{"formula": "MgGa₂SiN₄", "sg": "Pmn2₁, orthorhombic", "xc": "HSE06", "net magnetic moment [μB/atom]": 0.00}
{"formula": "(211) Ni₃Al₁₅Ge₄ surface", "sg": "Im3̄m, cubic", "case": "NSP calculation", "xc": "r2SCAN", "surface energy [J/m2]": 1.26}
{"formula": "Lu₃Pd", "sg": "Pnma, orthorhombic", "case": "neutral vacancy on the Pd sublattice", "xc": "r2SCAN", "change of the net moment by a vacancy [μB]": 0.90}
{"formula": "(111) Lu₂IrAg surface", "sg": "Fm3̄m, cubic", "xc": "r²SCAN+rVV10", "surface energy [J/m2]": 1.54}
{"formula": "(112̄1) ZrIrAl surface", "sg": "P6̄2m, hexagonal", "xc": "r2SCAN", "surface energy [J/m2]": 1.84}
{"formula": "MnIn7Ga24N32", "sg": "P-43m", "xc": "r²SCANh", "volume [Å³/atom]": 12.2}
{"formula": "Mg₃NiO₄", "sg": "Pm3̄m, cubic", "xc": "HSE06 (on a learned potential's structures, which DFT didn't relax again where its forces were small, with any size correction from that potential's own relaxations, and in HSE06's lattice)", "remark": "here with no correction for the supercell's size", "migration barrier for O by vacancies along the easiest path, by HSE06 [eV]": 2.36}
{"formula": "NbSbO4", "sg": "Pna21", "xc": "r2SCAN", "volume [Å³/atom]": 13.6, "measured": "volume 13.47 Å³/atom (diffraction)"}
{"formula": "V₆₄AgSi₃₁C₃₂", "sg": "P6̄m2, hexagonal", "xc": "r2SCAN", "net magnetic moment [μB/atom]": 0.00}
{"formula": "chalcopyrite AGS", "xc": "HSE06", "calculated band gap [eV]": 2.29, "measured": "band gap 2.73 eV (chalcopyrite, 300 K)"}
{"formula": "Hf3ZrC4", "sg": "Pm-3m", "case": "(100) surface", "xc": "r2SCAN", "adsorption energy of CO by r2SCAN [eV]": -1.482}
{"formula": "La3Pd4Si4", "sg": "Immm", "xc": "r2SCAN", "mean energy of a set of vacancies [eV]": 1.76}
{"formula": "Sc2Sn2O7", "sg": "P21/m", "xc": "r²SCAN+rVV10", "density [g/cm³]": 4.97, "energy above competing phases [meV/atom]": 254, "cohesive energy [eV/atom]": 5.80}
{"formula": "orthorhombic BFO", "xc": "r2SCAN", "density [g/cm³]": 8.70, "energy above competing phases [meV/atom]": 31, "cohesive energy [eV/atom]": 4.55, "measured": "BiFeO3 (R3c): density 8.31 g/cm³ (polycrystal, pycnometer)"}
{"formula": "Zr₇Pt₃", "sg": "P6₃mc, hexagonal", "xc": "r2SCAN", "volume [Å³/atom]": 21.6}
{"formula": "(110) one-dimensional long-period superstructure PdCu₃ surface", "sg": "P4/mmm, tetragonal", "xc": "r2SCAN", "surface energy [J/m2]": 1.83}
{"formula": "NaAl12", "sg": "I4/mmm", "case": "(112) surface", "xc": "r2SCAN", "surface energy [J/m2]": 0.84}
{"formula": "(301) HfPt₈ surface", "sg": "I4/mmm, tetragonal", "xc": "r2SCAN", "surface energy [J/m2]": 1.84}
{"formula": "Sc₄As₃Te", "sg": "Cmmm, orthorhombic", "case": "C interstitial", "xc": "r2SCAN", "binding energy of one added C atom [eV]": -3.17, "volume that one added C atom takes up [Å³]": 13.4, "change of the cell's net moment with one C atom added [μB]": 0.00}
{"formula": "Pt₃In₇", "sg": "Im3̄m, cubic", "xc": "PBEsol", "formation energy [eV/atom]": -0.45}
{"formula": "(111) A15 V₃Ge surface", "xc": "r2SCAN", "work function [eV]": 3.99}
{"formula": "NiUO₄", "sg": "Imma, orthorhombic", "xc": "r²SCAN+U", "volume [Å³/atom]": 12.1}
{"formula": "Gd2Si2O7", "sg": "P21/c", "case": "U: 5, valence: 3", "xc": "r²SCAN+U, with Gd³⁺ and U = 5 eV", "band gap with the 4f electrons by r2SCAN+U [eV]": 5.17}
{"formula": "Cu₇Ag", "sg": "Fm3̄m, cubic", "case": "B interstitial", "xc": "r2SCAN", "remark": "sensitive to the k-mesh", "binding energy of one added B atom [eV]": -1.23}
{"formula": "(101) theta-CuGa₂ surface", "xc": "r2SCAN", "work function [eV]": 4.31}
{"formula": "SrSm₂Se₄", "sg": "I4̄2d, tetragonal", "xc": "r²SCAN+rVV10", "formation energy [eV/atom]": -2.25}
{"formula": "MgNi₄O₈", "sg": "R3̄m, rhombohedral", "xc": "r²SCAN+U", "bulk modulus [GPa]": 127}
{"formula": "Ni2V4O9", "sg": "P-3c1", "xc": "r2SCAN", "mean surface energy of the equilibrium shape [J/m²]": 1.19, "share of the equilibrium shape on its main form of face [%]": 25, "flatness of the equilibrium shape": 1.3, "elongation of the equilibrium shape": 1, "sphericity of the equilibrium shape": 0.95, "formation energy of a 5 nm particle [eV per atom]": -2.174}
{"formula": "Zr₂GeN", "sg": "P6₃/mmc, hexagonal", "case": "neutral vacancy on the Ge sublattice", "xc": "r2SCAN", "change of the net moment by a vacancy [μB]": 0.00}
{"formula": "Rh₃BSb", "sg": "P6₃/m, hexagonal", "xc": "r2SCAN", "shear modulus [GPa]": 65, "Young's modulus [GPa]": 171}
{"formula": "(100) Li₂SnTeO₆ surface", "sg": "Pnn2, orthorhombic", "xc": "HSE06, as a correction to r²SCAN+rVV10", "ionisation energy by HSE06 [eV]": 9.17, "electron affinity by HSE06 at the most stable face [eV]": 4.62}
{"formula": "Sr2Hf7O16", "sg": "R-3", "xc": "r²SCAN+rVV10", "volume [Å³/atom]": 12.4}